Calculations on CaHfO3 (R-3, no. 148) with r2SCAN meta-GGA yield a formation energy of -3.62 eV/atom. In the lab, CaHfO3 (Pnma) shows a formation enthalpy of -433 kcal/mol, or -3.755 eV/atom (298 K).
Calculations on zincblende ZnS with r2SCAN meta-GGA yield a formation energy of -0.98 eV/atom. As measured, it has a formation enthalpy of -203 kJ/mol (zinc blende, 298 K).
With r2SCAN meta-GGA, we obtain for ordered CaPbZr0.5Ti1.5O6 (P4, no. 75) a formation energy of -3.00 eV/atom.
With r2SCAN meta-GGA, we obtain for YNi2Si2 (P4/nmm) a formation energy of -0.87 eV/atom.
With r2SCAN meta-GGA, we obtain for Sc3AlO2 (P6_3/mmc, no. 194) a formation energy of -2.22 eV/atom.
Calculations on BeGa2SnP4 (I-42m, no. 121) with r2SCAN meta-GGA yield a formation energy of -0.41 eV/atom.
With r2SCAN meta-GGA, we obtain for ErSi (Cmcm, no. 63) a formation energy of -0.90 eV/atom.
Calculations on orthorhombic perovskite SrPbO3 with r2SCAN meta-GGA yield a formation energy of -1.93 eV/atom. Experiment gives it a formation enthalpy of -949.4 kJ/mol (powder, 298.15 K, isoperibol solution calorimetry in 6M HCl).